crystal; space group; case; method; remark; result; lab value
Pt₃MnLa₂As₄; #115; neutral Pt antisite on the As site (Pt_As) (site 3 of 3), supercell of 30 atoms; HISS; not the ground state; "DOS near EF (about ±0.4 eV) 0.263 states/eV per atom; spin polarization around the Fermi energy -2.45 %; net magnetic moment of the simulation cell (spin only) 14.3 μB; maximum site-projected spin moment 4.464 μB"; -
ZnFe₄W; #216; neutral Zn vacancy (V_Zn), supercell of 24 atoms; r2SCAN; -; "mean radial displacement of the defect's first coordination shell (positive outward) -0.019 Å; largest displacement of a host atom 0.034 Å"; -
Pb₂AgYS₄; #10; -; MACE-MPA-0 (machine-learned potential); -; ΘD (elastic) 208.4 K; -
NiCo; #62; (010) face, 7.9-Å-thick slab; r2SCAN; -; "mean nearest-neighbour distance 2.395 Å; z_max − z_min of the slab's atomic positions 5.968 Å; shortest interatomic distance 2.379 Å"; -
In3GaSe4; Pm-3m; -; PBEsol; -; "DOS near EF (about ±0.4 eV) 0.385 states/eV per atom; highest Γ-point phonon frequency of the simulation cell 155.2 cm^-1"; -
PdPtSi₄; #166; (112̄0) face, 8.2-Å-thick slab; PBEsol; -; calculated E_gap 0.00 eV; -
ScCaSe₂; #166; -; HSE06; -; calculated E_gap 0.00 eV; -
Lu2BiO2; I4/mmm; (101) surface, 10.9 Å film; HSE06; -; calculated E_gap 0.00 eV; bulk Lu2BiO2 (ThCr2Si2 type, I4/mmm): band gap = 0 eV (a metal, no gap)
InCuCoSc; #216; -; PBEsol+DMFT; -; "long-time d-shell moment in the paramagnet (maximum over sites) 0.863 μB; largest unscreened (instantaneous) d-shell local moment 1.553 μB"; -
Nb₄Mo₃TaHf₄; #107; -; r2SCAN; -; "calculated density 11.55 g/cm^3; mean nearest-neighbour distance 2.806 Å; a 4.662 Å; c-axis length 20.57 Å; avg. distance from Ta to its 13 NNs 3.012 Å; avg. distance from Mo to its 13 NNs 3.002 Å"; -
WLa₂O₆; #14; O-site Cl (Cl_O) (site 2 of 3), 8.33% Cl-doped; r²SCAN+rVV10; doubtful: differences from other cells or methods may come from unequal k-meshes, smearings or other settings; maximum site-projected spin moment 0.348 μB; -
NpOS; P4/nmm; (100) surface, 3.7 Å film; r2SCAN; doubtful; electron work function 4.97 eV; -
Ta4FeZn; P4/mcc; neutral Fe vacancy, 24-atom cell; r2SCAN; -; "mean radial displacement of the defect's first coordination shell (positive outward) -0.048 Å; largest displacement of a host atom 0.076 Å"; -
η-Sn₄Au; #68; -; r2SCAN; -; mean atomic volume 25.5 Å^3/atom; Sn4Au (Aea2): volume = 24.84 Å³/atom (diffraction)
InPd; #221; Pd-site Sn (Sn_Pd), 1 out of 16; r2SCAN; -; DOS near EF (about ±0.4 eV) 0.314 states/eV per atom; -
Au₃Pd; #194; Pd-site Li (Li_Pd), 1 out of 6; r2SCAN; -; DOS near EF (about ±0.4 eV) 0.309 states/eV per atom; -
Sn2Pt3S2Se8; P3m1; Te substituting for S (next to 3 Pt), 1 in 6; optB88-vdW; -; DOS near EF (about ±0.4 eV) 0.148 states/eV per atom; -
ZnTl₂SiTe₄; #121; (100) face, 16.7-Å-thick slab; r2SCAN; -; E_vac − E_CBM 4.67 eV; -
TiZnO₃; #36; (010) face, 13.7-Å-thick slab; LDA; doubtful: it includes the strain energy of another functional's geometry; surface formation energy 0.66 J/m^2; -
ordered TiCl₁.₅Br₁.₅; #189; neutral Br vacancy (V_Br), 24-atom cell, chemical potentials of the pure elements; optB88-vdW; -; energy of formation 3.23 eV; -
La2CrO6; C2/c; F substituting for O (site 3 of 3), 1 in 24; HSE06; -; "calculated largest energy gap near the Fermi level 2.054 eV; calculated energy gap between occupied and unoccupied states 2.054 eV; net magnetic moment of the simulation cell (spin only) 1 μB; maximum site-projected spin moment 0.835 μB"; undoped La2CrO6 (C2/c): band gap = 2.39 eV (powder, diffuse reflectance absorption edge)
GaAu₂BaGe; #129; (100) face, 9.2-Å-thick slab; HSE12s+SOC; -; DOS near EF (about ±0.2 eV) 0.467 states/eV per atom; -
LaKO₂; #194; K-site Au (Au_K), 1 out of 8; r²SCAN+D3(BJ)-ATM; -; "calculated largest energy gap near the Fermi level 3.870 eV; calculated energy gap between occupied and unoccupied states 3.870 eV"; -
In₂ScN₃; #71; -; HSE06; -; "a 3.252 Å; b-axis length 4.626 Å; c-axis length 9.667 Å; calculated density 7.231 g/cm^3; mean nearest-neighbour distance 2.274 Å; shortest interatomic distance 2.256 Å"; -
Pd₂MoGe₃; #26; neutral Pd antisite on the Ge site (Pd_Ge) (next to 2 Ge, 1 Mo and 5 Pd), supercell of 24 atoms; HSE06; -; DOS near EF (about ±0.4 eV) 0.280 states/eV per atom; -
CoCr₃; #63; -; PBEsol+DMFT; -; "long-time d-shell moment in the paramagnet (maximum over sites) 0.854 μB; largest unscreened (instantaneous) d-shell local moment 2.087 μB; quasiparticle mass enhancement 2.135"; -
AlCoMo₃Nb₃; #146; neutral Nb vacancy (V_Nb), 32-atom cell, chemical potentials of the pure elements; r2SCAN; -; energy of formation 3.34 eV; -
SnPb₃O; #221; -; LDA; -; mean atomic volume 24.6 Å^3/atom; -
Ga7Te10; R32; Au substituting for Ga (site 1 of 3), 1 in 14; PBEsol0; doubtful; net magnetic moment of the simulation cell (spin only) 1.999 μB; -
CaPdIn2; Cmcm; (001) surface, 7.7 Å film; LDA (VWN); doubtful: it includes the strain energy of another functional's geometry; surface formation energy 1.21 J/m^2; -
Zn₃AgRh₂; #123; (110) face, 8.6-Å-thick slab; r2SCAN; -; "mean nearest-neighbour distance 2.564 Å; z_max − z_min of the slab's atomic positions 6.723 Å; shortest interatomic distance 2.493 Å"; -
ordered Hf₂.₅Zr₀.₅C₂N; #156; C-site Cl (Cl_C) (site 1 of 4), 1 out of 16; PBEsol; -; DOS near EF (about ±0.4 eV) 0.201 states/eV per atom; -